With r2SCAN+D4, we obtain for rhombohedral YTiCl7 [R3, #146] a magnetic moment of 0.00 μB per atom.
Calculations on tetragonal K15F16 [I4/m, #87] (NSP calculation) with r2SCAN+rVV10 yield a ρ of 2.34 g/cm^3 and a cohesive energy per atom of 3.75 eV/atom.
Calculations on ilmenite NiTiO3 [R-3, #148] with r2SCAN+U yield a cell volume per atom of 10.1 Å3/atom. Measurements on it find a volume of 10.11 Å³/atom (diffraction).
Calculations on orthorhombic YCoSn [Pnma, #62] with GGA-PBE yield a magnetic moment of 0.00 μB per atom.
Calculations on tetragonal Cr2OsO6 [P42/mnm, #136] with r2SCAN+U yield a ρ of 7.11 g/cm^3.
With r2SCAN+rVV10, we obtain for TaI3Br [C2/m] a ρ of 6.14 g/cm^3, a formation energy ΔE_cp relative to the most competing phases of 11 meV/atom and a cohesive energy per atom of 3.50 eV/atom.
With r²SCAN, we obtain for hexagonal LiAlO2 [P63mc, #186] a cell volume per atom of 8.1 Å3/atom. As measured, LiAlO2 (P41212) has a volume of 10.52 Å³/atom (diffraction).
Calculations on orthorhombic ScRu2Si2 [Pbcm, #57] with r²SCAN yield a cell volume per atom of 14.6 Å3/atom.
Calculations on orthorhombic Zr3RhO [Cmcm, #63] with r²SCAN yield a ρ of 7.77 g/cm^3, a formation energy ΔE_cp relative to the most competing phases of -8 meV/atom, a cohesive energy per atom of 6.62 eV/atom and a DOS(E_F) of 0.46 per eV per atom.
Calculations on cubic Ba2MgUO6 [Fm-3m, #225] with HSE06 with spin-orbit coupling yield a calculated bandgap energy of 3.63 eV.
With DD-r2SCANH with spin-orbit coupling, we obtain for orthorhombic LaLuO3 [Pnma, #62] a calculated bandgap energy of 7.23 eV. Experiment gives it an optical gap of 5.6 eV (at an unstated temperature, on a single crystal).
With r²SCAN, we obtain for rhombohedral Li6Mn4O7 [R3, #146] a cell volume per atom of 10.5 Å3/atom.